Crystal; Symmetry; System; Theory; ΘD (elastic) [K]; experimental value
TiSi4C5; R3m, #160; -; GFN1-xTB (tight binding); 813.1; -
GaTaC2 (gallium tantalum carbide); R3m, #160; -; GGA-PBE; 389.8; -
8H-SiC; -; initial structure: P63mc; r²SCAN; 1196; SiC (3C, F-43m): Debye temperature = 1200 K (300 K)
NaCl-type CuCl; -; -; CHGNet 0.3.0 (machine-learned potential); 201.4; CuCl (F-43m): Debye temperature = 179 K
In4Al2As5Sb; P1, #1; -; PET-OMat-S+D3(BJ) (machine-learned potential); 248.1; -
ordered MgBeTe0.5Se1.5; R3m, #160; -; GGA-PBEsol; 280.9; -
CaCdAsI; Pmm2; -; GGA-PBE; 113.4; -
AlBN2; P3m1, #156; -; GGA-PBEsol; 1071; -